Computed values

| Crystal | Symmetry | System | Theory | Remark | Result | observed |
|---|---|---|---|---|---|---|
| Ge2Si | #119 | ε_biax = +2% in the (110) plane, all other strains zero | PBE0@PBE | - | computed lowest direct bandgap 1.659 eV | - |
| AuScO2 | P4/mmm | on the lattice of AuAlO2 | r2SCAN+D3(BJ) | - | DOS near E_F (about ±0.2 eV) 0.493 states/eV per atom; average Fermi velocity 2.260 10⁵ m/s | - |
| Nb2P3Ta | #43 | - | DFT (r2SCAN) | - | E_form -1.08 eV per atom | - |
| Co3Cu3Ni4 | #156 | +2% (0001) biaxial strain | DFT-PBEsol | - | net magnetic moment μ 0.70 μ_B/atom | - |
| W2MoReS8 | Cm | +2% biaxial strain in the (100) plane | GFN1-xTB (tight binding) | - | DOS near E_F (about ±0.4 eV) 0.218 states/eV per atom | - |
| NbZn2 | #227 | - | DFT-PBEsol | without LO-TO splitting | ω_max(Γ) 337 cm^-1 | - |
| InAl2N3 | Cm | -1.6% biaxial strain in the (100) plane | PET-OMat-S+D3(BJ) (machine-learned potential) | - | strain energy 6.096 meV atom⁻¹; average in-plane stress (σ_xx + σ_yy)/2 (tensile > 0) -5.199 GPa | - |
| BiLiO2 | #187 | - | PBE+D3(BJ) | - | density 6.619 g/cm3; mean NN distance 2.279 angstrom; unit-cell parameter a 3.970 angstrom; average nearest-neighbor distance at the 4-coordinate Bi site 2.285 angstrom | - |
| Fe2NiSi | #216 | pressure: 15 GPa | DFT-PBEsol | - | V/N 10.1 Å3/atom | - |
| Al2NiRh | #123 | pressure: 6 GPa | DFT-PBE | - | unit-cell parameter a 2.930 angstrom; c-axis length 5.802 angstrom; density 7.186 g/cm3; mean NN distance 2.511 angstrom; shortest Ni–X distance (X in the first shell) 2.493 angstrom; longest Ni bond length in the first coordination shell 2.493 angstrom | - |
| half-Heusler AuMgSn | - | pressure: 4.5 GPa | DFT-PBE | - | computed VBM–CBM gap 0.00 eV | - |
| Al2BiLaO6 | #132 | - | DFT-PBEsol | - | density 7.651 g/cm3; mean NN distance 2.020 angstrom; unit-cell parameter a 5.319 angstrom; c-axis length 7.638 angstrom | - |
| ZnSiN2 | R3m | - | PBEsol+D3(BJ) | - | electron band mass 0.24 mₑ | - |
| In5GaBi6 | P-4m2 | - | PET-OMAD-S (machine-learned potential) | - | C44 19.67 GPa | - |
| B5AlN6 | R3 | - | TPSS | - | electron band mass 0.45 mₑ | - |
| TaSnC2 | P63mc | at 5 GPa | WC | - | computed VBM–CBM gap 0.00 eV | - |
| Mo2Se3Te | #44 | - | PBE+D3(BJ) | doubtful | electron band mass 0.51 mₑ | - |
| Co3Fe5Ni2 | #65 | +2% (001) biaxial strain | PW91 | - | net magnetic moment μ 1.87 μ_B/atom | - |
| InAlP2 | P-4m2 | +0.5% biaxial strain in the (001) plane | DFT-PBE | - | computed VBM–CBM gap 1.55 eV | Al0.5In0.5P (alloy, F-43m): smallest direct gap 2.61 eV (film, 6e+17 carriers per cm³, p-type cladding layer in laser structure, photoreflectance) |
| MgSnN2 (magnesium tin nitride) | #160 | with the lattice vectors of MgGeN2 | AM05 | - | lowest optical phonon frequency at Γ (imaginary shown as negative) 72.63 cm^-1 | - |
| FeLiO8S2 | #12 | pressure: 6 GPa | PBE+U | - | highest spin moment of any atom 4.250 μB | FeLiO8S2 (P21/c) at ambient pressure: ordered moment 4.33 μB (for Fe, 1.85 K, neutron powder diffraction) |
| MnNiAl2 | P4/mmm | - | DFT-PBEsol | - | unit-cell parameter a 4.053 angstrom; c-axis length 2.886 angstrom; density 5.870 g/cm3; mean NN distance 2.488 angstrom | - |
| LaBiFe2O6 | R32 | - | DFT-PBE | - | DOS near E_F (about ±0.2 eV) 0.523 states/eV per atom; spin polarization near the Fermi level -52.77 %; highest spin moment of any atom 2.807 μB | - |
| IrO5W | #38 | - | DFT (r2SCAN) | - | E_form -1.49 eV per atom | - |
| Ag2Cd3Cu7 | #115 | with the lattice vectors of Au3Ag2Cu7 | DFT-PBEsol | - | mean NN distance 2.633 angstrom; average nearest-neighbor distance at the 12-coordinate Cd site 2.685 angstrom | - |
| hexagonal nickel(II) sulfide | - | +3.6% (0001) biaxial strain | DFT (LDA) | without LO-TO splitting | ω_max(Γ) 294 cm^-1 | unstrained NiS (R3m): highest zone-centre phonon 370 cm⁻¹ (Raman) |
| Cu2FeSn | #38 | pressure: 2 GPa | DFT-PBE | - | unit-cell parameter a 4.379 angstrom; lattice parameter b 5.389 angstrom; c-axis length 9.580 angstrom; density 8.863 g/cm3; mean NN distance 2.603 angstrom; shortest Cu–X distance (X in the first shell) 2.516 angstrom | - |
| C (carbon) | #69 | [100] axis strained uniaxially by +2% | GFN1-xTB (tight binding) | - | lowest optical phonon frequency at Γ (imaginary shown as negative) 771.3 cm^-1 | - |
| GeSiW | #8 | - | DFT (LDA) | - | V/N 14.0 Å3/atom | - |
| MoO4W | #187 | -2% (0001) biaxial strain | PBE+D3(BJ) | - | V/N 11.1 Å3/atom | - |
| InGa3Te4 | P3m1 | +2% biaxial strain in the (0001) plane | rev-vdW-DF2 | - | computed VBM–CBM gap 0.00 eV | - |
| wurtzite ZnO | P63mc | -2% uniaxial strain along [1-100] | SevenNet-l3i5 (machine-learned potential) | without LO-TO splitting | ω_max(Γ) 516 cm^-1 | unstrained ZnO (P63mc): highest zone-centre phonon 551.7 cm⁻¹ (single crystal, 10 K, inelastic neutron scattering) |